First-principles data

When GaMg2SbN4 (space group Pc) is calculated with r2SCAN, harmonic, the r2SCAN frequency of the lowest optical mode at Γ (negative values denote imaginary frequencies) is 129 cm^-1, the r2SCAN maximum zone-center phonon frequency without the nonanalytic correction is 726 cm^-1, the lowest wavenumber of the cell-doubling phonons calculated with r2SCAN (negative if imaginary) is 95 cm^-1, the phonon ω_min (r2SCAN, negative if imaginary, else 0) is 0 cm^-1, the maximum phonon energy ħω_max (r²SCAN) is 764 cm^-1 and the first moment of the normalized r2SCAN phonon density of states is 410 cm^-1.
When ThBa6O8 (space group Fm-3m) is calculated with r2SCAN, harmonic, the r2SCAN frequency of the lowest optical mode at Γ (negative values denote imaginary frequencies) is 25 cm^-1, the r2SCAN maximum zone-center phonon frequency without the nonanalytic correction is 530 cm^-1, the lowest wavenumber of the cell-doubling phonons calculated with r2SCAN (negative if imaginary) is 33 cm^-1, the phonon ω_min (r2SCAN, negative if imaginary, else 0) is 0 cm^-1, the maximum phonon energy ħω_max (r²SCAN) is 530 cm^-1 and the first moment of the normalized r2SCAN phonon density of states is 189 cm^-1.
We ran r2SCAN, harmonic on Hf2Pd3Zn (space group P4mm) and found that its r2SCAN frequency of the lowest optical mode at Γ (negative values denote imaginary frequencies) is 75 cm^-1, its r2SCAN maximum zone-center phonon frequency without the nonanalytic correction is 196 cm^-1, its lowest wavenumber of the cell-doubling phonons calculated with r2SCAN (negative if imaginary) is 22 cm^-1, its phonon ω_min (r2SCAN, negative if imaginary, else 0) is 0 cm^-1, its maximum phonon energy ħω_max (r²SCAN) is 209 cm^-1 and its first moment of the normalized r2SCAN phonon density of states is 125 cm^-1.
We ran r2SCAN, harmonic on CaCN2 (space group R-3m) and found that its r2SCAN frequency of the lowest optical mode at Γ (negative values denote imaginary frequencies) is 249 cm^-1, its r2SCAN maximum zone-center phonon frequency without the nonanalytic correction is 2070 cm^-1, its lowest wavenumber of the cell-doubling phonons calculated with r2SCAN (negative if imaginary) is 36 cm^-1, its phonon ω_min (r2SCAN, negative if imaginary, else 0) is 0 cm^-1, its maximum phonon energy ħω_max (r²SCAN) is 2222 cm^-1 and its first moment of the normalized r2SCAN phonon density of states is 550 cm^-1. In experiments on CaCN2 (R-3m), the highest zone-centre phonon is 2031 cm⁻¹ (powder, IR absorption).
We ran r2SCAN, harmonic on Sc8As4S3 (space group C2/m) and found that its r2SCAN frequency of the lowest optical mode at Γ (negative values denote imaginary frequencies) is 107 cm^-1, its r2SCAN maximum zone-center phonon frequency without the nonanalytic correction is 300 cm^-1, its lowest wavenumber of the cell-doubling phonons calculated with r2SCAN (negative if imaginary) is 74 cm^-1, its phonon ω_min (r2SCAN, negative if imaginary, else 0) is 0 cm^-1, its maximum phonon energy ħω_max (r²SCAN) is 300 cm^-1 and its first moment of the normalized r2SCAN phonon density of states is 202 cm^-1.
We ran r2SCAN, harmonic on MgLa3O (space group Pm-3m) and found that its r2SCAN frequency of the lowest optical mode at Γ (negative values denote imaginary frequencies) is 73 cm^-1, its r2SCAN maximum zone-center phonon frequency without the nonanalytic correction is 319 cm^-1, its lowest wavenumber of the cell-doubling phonons calculated with r2SCAN (negative if imaginary) is 32 cm^-1, its phonon ω_min (r2SCAN, negative if imaginary, else 0) is 0 cm^-1, its maximum phonon energy ħω_max (r²SCAN) is 333 cm^-1 and its first moment of the normalized r2SCAN phonon density of states is 148 cm^-1.
We ran r2SCAN, harmonic on Be2Ni (space group Fddd) and found that its r2SCAN frequency of the lowest optical mode at Γ (negative values denote imaginary frequencies) is 164 cm^-1, its r2SCAN maximum zone-center phonon frequency without the nonanalytic correction is 624 cm^-1, its lowest wavenumber of the cell-doubling phonons calculated with r2SCAN (negative if imaginary) is 67 cm^-1, its phonon ω_min (r2SCAN, negative if imaginary, else 0) is 0 cm^-1, its maximum phonon energy ħω_max (r²SCAN) is 632 cm^-1 and its first moment of the normalized r2SCAN phonon density of states is 391 cm^-1.
We ran r2SCAN, harmonic on Al2Y5O2 (space group Imma) and found that its r2SCAN frequency of the lowest optical mode at Γ (negative values denote imaginary frequencies) is 33 cm^-1, its r2SCAN maximum zone-center phonon frequency without the nonanalytic correction is 485 cm^-1, its lowest wavenumber of the cell-doubling phonons calculated with r2SCAN (negative if imaginary) is 17 cm^-1, its phonon ω_min (r2SCAN, negative if imaginary, else 0) is 0 cm^-1, its maximum phonon energy ħω_max (r²SCAN) is 485 cm^-1 and its first moment of the normalized r2SCAN phonon density of states is 202 cm^-1.
We ran r2SCAN, harmonic on ZrY2O5 (space group C2/c) and found that its r2SCAN frequency of the lowest optical mode at Γ (negative values denote imaginary frequencies) is 53 cm^-1, its r2SCAN maximum zone-center phonon frequency without the nonanalytic correction is 736 cm^-1, its lowest wavenumber of the cell-doubling phonons calculated with r2SCAN (negative if imaginary) is -89 cm^-1, its phonon ω_min (r2SCAN, negative if imaginary, else 0) is -89 cm^-1 and its maximum phonon energy ħω_max (r²SCAN) is 741 cm^-1.
We ran r2SCAN, harmonic on Ni4NaH8 (space group I-4m2) and found that its r2SCAN frequency of the lowest optical mode at Γ (negative values denote imaginary frequencies) is -355 cm^-1, its r2SCAN maximum zone-center phonon frequency without the nonanalytic correction is 1883 cm^-1, its lowest wavenumber of the cell-doubling phonons calculated with r2SCAN (negative if imaginary) is -276 cm^-1, its phonon ω_min (r2SCAN, negative if imaginary, else 0) is -355 cm^-1 and its maximum phonon energy ħω_max (r²SCAN) is 1883 cm^-1.
We ran r2SCAN, harmonic on zircon-type VBiO4 (element: Bi) and found that its r2SCAN frequency of the lowest optical mode at Γ (negative values denote imaginary frequencies) is 65 cm^-1, its r2SCAN maximum zone-center phonon frequency without the nonanalytic correction is 877 cm^-1, its lowest wavenumber of the cell-doubling phonons calculated with r2SCAN (negative if imaginary) is 32 cm^-1, its phonon ω_min (r2SCAN, negative if imaginary, else 0) is 0 cm^-1, its maximum phonon energy ħω_max (r²SCAN) is 930 cm^-1 and its first moment of the normalized r2SCAN phonon density of states is 342 cm^-1. Experiment gives VBiO4 (I41/amd) a highest zone-centre phonon of 858 cm⁻¹ (Raman).
When Ti2CSb (space group P6_3/mmc) is calculated with r2SCAN, harmonic, the r2SCAN frequency of the lowest optical mode at Γ (negative values denote imaginary frequencies) is 80 cm^-1, the r2SCAN maximum zone-center phonon frequency without the nonanalytic correction is 586 cm^-1, the lowest wavenumber of the cell-doubling phonons calculated with r2SCAN (negative if imaginary) is 48 cm^-1, the phonon ω_min (r2SCAN, negative if imaginary, else 0) is 0 cm^-1, the maximum phonon energy ħω_max (r²SCAN) is 586 cm^-1 and the first moment of the normalized r2SCAN phonon density of states is 288 cm^-1.
When InGaTe (space group Imma) is calculated with r2SCAN, harmonic, the r2SCAN frequency of the lowest optical mode at Γ (negative values denote imaginary frequencies) is -6 cm^-1, the r2SCAN maximum zone-center phonon frequency without the nonanalytic correction is 220 cm^-1, the lowest wavenumber of the cell-doubling phonons calculated with r2SCAN (negative if imaginary) is -6 cm^-1 and the maximum phonon energy ħω_max (r²SCAN) is 223 cm^-1.
When BaSnP2O8 (space group C2/m) is calculated with r2SCAN, harmonic, the r2SCAN frequency of the lowest optical mode at Γ (negative values denote imaginary frequencies) is 55 cm^-1, the r2SCAN maximum zone-center phonon frequency without the nonanalytic correction is 1187 cm^-1, the lowest wavenumber of the cell-doubling phonons calculated with r2SCAN (negative if imaginary) is -8 cm^-1 and the maximum phonon energy ħω_max (r²SCAN) is 1201 cm^-1.
We ran r2SCAN, harmonic on HfSi2O6 (space group C2/c) and found that its r2SCAN frequency of the lowest optical mode at Γ (negative values denote imaginary frequencies) is 95 cm^-1, its r2SCAN maximum zone-center phonon frequency without the nonanalytic correction is 1114 cm^-1, its lowest wavenumber of the cell-doubling phonons calculated with r2SCAN (negative if imaginary) is 46 cm^-1, its phonon ω_min (r2SCAN, negative if imaginary, else 0) is 0 cm^-1, its maximum phonon energy ħω_max (r²SCAN) is 1195 cm^-1 and its first moment of the normalized r2SCAN phonon density of states is 498 cm^-1.
When Tl2AgLa (space group I4/mmm) is calculated with r2SCAN, harmonic, the r2SCAN frequency of the lowest optical mode at Γ (negative values denote imaginary frequencies) is 30 cm^-1, the r2SCAN maximum zone-center phonon frequency without the nonanalytic correction is 123 cm^-1, the lowest wavenumber of the cell-doubling phonons calculated with r2SCAN (negative if imaginary) is -14 cm^-1, the phonon ω_min (r2SCAN, negative if imaginary, else 0) is -14 cm^-1 and the maximum phonon energy ħω_max (r²SCAN) is 126 cm^-1.